DFT results

trigonal Mg₃Bi₂ / r²SCAN / isotropic Young's modulus: 45.1 GPa / isotropic Poisson's ratio: 0.318 / elastic constant C11: 71.1 GPa / elastic constant C12: 35.4 GPa / elastic constant C13: 20.1 GPa / elastic constant C33: 78.6 GPa; vs experiment: Young's modulus 36 GPa (by resonant ultrasound spectroscopy)
monoclinic MnB₄ (P2₁/c, no. 14) / r²SCAN / isotropic Young's modulus: 599 GPa / isotropic Poisson's ratio: 0.141 / elastic constant C11: 554 GPa / elastic constant C12: 82.3 GPa / elastic constant C13: 105 GPa / elastic constant C33: 533 GPa
rocksalt RbCl (Fm3̄m, no. 225) / r²SCAN / isotropic Young's modulus: 21.5 GPa; vs experiment: Young's modulus 21 GPa (cubic, polycrystal, 293 K)
orthorhombic OsB₂ / r²SCAN / isotropic Young's modulus: 455 GPa / elastic constant C11: 568 GPa / elastic constant C12: 178 GPa / elastic constant C33: 789 GPa / elastic constant C44: 189 GPa; vs experiment: Young's modulus 410 GPa
Ag / r²SCAN / isotropic Young's modulus: 80.2 GPa / isotropic Poisson's ratio: 0.371 / elastic constant C12: 93.1 GPa / elastic constant C13: 93.1 GPa; vs experiment: Young's modulus 76 GPa (fcc), Poisson's ratio 0.38 (fcc), C12 93.4 GPa (A1, single crystal, 298 K, adiabatic)
β-brass (CuZn) / r²SCAN / isotropic Young's modulus: 109 GPa / isotropic Poisson's ratio: 0.365 / elastic constant C11: 146 GPa / elastic constant C12: 129 GPa / elastic constant C13: 129 GPa / elastic constant C33: 146 GPa; vs experiment: Poisson's ratio 0.356 (298 K, adiabatic, Hill average of single-crystal elastic constants, ultrasonic), C11 129.1 GPa (experiment), C12 109.7 GPa (single crystal); CuZn (bcc): Young's modulus 98.067 GPa (polycrystal)
cubic ZrB₁₂ (Fm3̄m, no. 225) / r²SCAN / isotropic Young's modulus: 499 GPa
cubic Ca₃Al₂Si₃O₁₂ (Ia3̄d, no. 230) / r²SCAN / isotropic Young's modulus: 271 GPa / isotropic Poisson's ratio: 0.237 / elastic constant C11: 327 GPa / elastic constant C12: 93.9 GPa / elastic constant C13: 93.9 GPa / elastic constant C33: 327 GPa; vs experiment: Poisson's ratio 0.237 (grossular garnet, 300 K, isotropic average from elastic moduli), C11 318.9 GPa (grossular garnet, single crystal, 300 K), C12 91.2 GPa (grossular, garnet, single crystal, 298 K, 99 mol% grossular)